## TaNbP2 in Imm2
PBEsol results
volume per atom: 15.5 Å³ per atom

## ordered Cd0.5Mg0.5Se in P-6m2, hexagonal
LDA results
remark: doubtful
average DOS within approximately ±0.2 eV of the Fermi level: 0.092 states/eV per atom

## K3TaO8 in I-42m, tetragonal, ε_biax = +0.8% in the (001) plane
PBEsol results
volume per atom: 15.1 Å³ per atom

## NbC in P63/mmc, hexagonal
rev-vdW-DF2 results
min. optical phonon freq. at Γ (imag. as negative): 233.3 cm-1

## MoSnSe4, atomically thin sheet
WC results
workfunction: 5.23 eV

## HfSiO4 in Imm2
PBEsol results
volume per atom: 23.9 Å³ per atom
measured: HfSiO4 (I41/amd): volume 10.73 Å³/atom (diffraction)

## Si2GeO6 in C222, orthorhombic, uniaxial ε_[100] = +2.4%, ε⊥ = 0
HSE06@PBE results
calculated smallest valence-to-conduction band gap at the same k-point: 6.520 eV

## ordered Hf0.25Ti0.75N in P4/mmm, tetragonal
PBE results
average DOS within approximately ±0.2 eV of the Fermi level: 0.425 states/eV per atom

## ordered Hg0.25Cd0.75S0.75Se0.25 in P3m1, trigonal
Stillinger-Weber (force field) results
bulk modulus K: 59 GPa

## orthorhombic PtSi in Pnma, +3% uniaxial strain along [100], other dimensions held
PBE results
mean nearest-neighbour distance: 2.450 Å
distance from silicon to the closest atom in its first coordination shell: 2.450 Å
first-shell Si bond distance (max.): 2.929 Å

## NbSi2C2Sn in Imm2, orthorhombic, at 3 gigapascals
r2SCAN results
cell parameter a: 3.002 Å
lattice constant b: 3.062 Å
unit-cell parameter c: 18.92 Å
density: 5.571 g cm⁻³
mean nearest-neighbour distance: 2.041 Å

## hcp Al in P63/mmc, +4.5% shear strain between [1-100] and [11-20]
PBEsol results
remark: without LO-TO splitting
highest-frequency Γ mode without LO–TO splitting: 318 cm-1

## ordered Bi2S1.5Te1.5 in Cm, monoclinic, ε_biax = +0.8% in the (100) plane
LDA results
average electron effective mass: 0.35 m₀

## BaSb2 in P21/m, monoclinic
PBEsol results
volume per atom: 34.0 Å³ per atom

## In2AsSb in P-4m2, at 3 GPa
PBE results
volume per atom: 31.0 Å³ per atom

## AlCu in R-3m, rhombohedral
PBE results
average DOS within approximately ±0.2 eV of the Fermi level: 0.351 states/eV per atom

## IrRhCo8 in P3m1, trigonal, ε_biax = -0.75% in the (0001) plane
PBE results
average DOS within approximately ±0.2 eV of the Fermi level: 1.062 states/eV per atom
electron spin polarization in an energy window around EF: -34.18 %
maximum atom-resolved spin moment: 1.781 μB
total energy per atom referenced to zero strain: 2.232 meV atom⁻¹
average in-plane stress (σxx + σyy)/2 (tensile > 0): -3.834 GPa

## ordered CuIn0.5Al0.5O2 in P-6m2, hexagonal, at 6 gigapascals
PBEsol results
remark: doubtful: the differences between the cells may be largely numerical noise or rounding
average electron effective mass: 0.66 m₀

## TiO2 in P21/c, on the lattice of HfO2
MACE-MPA-0 (machine-learned potential) results
remark: doubtful: a control may not isolate what it is meant to, or may not be quite as described; without LO-TO splitting
highest-frequency Γ mode without LO–TO splitting: 744 cm-1
measured: unstrained TiO2 (rutile, P42/mnm): highest zone-centre phonon 826 cm⁻¹ (B2g, highest Raman-active mode)

## GeSiN2O in P21, -1.5% biaxial strain in the (100) plane
PBEsol results
average electron effective mass: 0.52 m₀

## OsFe2Pt in P4/mmm, tetragonal
SevenNet-l3i5 (machine-learned potential) results
remark: doubtful: it relaxed to a cell whose proportions differ from the given one's by over 8%
formation enthalpy: 0.01 eV/atom

## Sr2HfSnO6 in P4/mmm, at 2 GPa
PBEsol results
remark: doubtful
reciprocal of the direction-averaged inverse hole effective mass: 1.300 m₀

## WNb in Pm-3m, cubic
PET-MAD-S 1.6 (machine-learned potential) results
remark: without LO-TO splitting
highest-frequency Γ mode without LO–TO splitting: 187 cm-1

## Ti4VCN4 in R3m, rhombohedral, -1% [0001] uniaxial strain
PBE results
average DOS within approximately ±0.2 eV of the Fermi level: 0.459 states/eV per atom
total energy per atom referenced to zero strain: 1.344 meV atom⁻¹
uniaxial stress (tension positive): -4.239 GPa